Task: estimate the BLYP result for BaPd(IO3)4 (P1, #1).
Answer: E_form -0.62 eV per atom

Task: estimate the HSEsol result for CsCl-type TiFe.
Answer: net spin moment 0.32 Bohr magnetons per atom

Experimentally, ZnMoO4 (P-1) has a volume of 14.27 Å³/atom (diffraction).
Q: What does PBE+D3 give for ZnMoO4 (P-1) (remark: D3 may have made this false)?
A: The cell volume per atom is 14.5 Å^3/atom.

Task: estimate the HSEsol result for Gd4GaSbS9 (Aea2, #41) (remark: in its own antiferromagnetic order).
Answer: net spin moment 0.00 Bohr magnetons per atom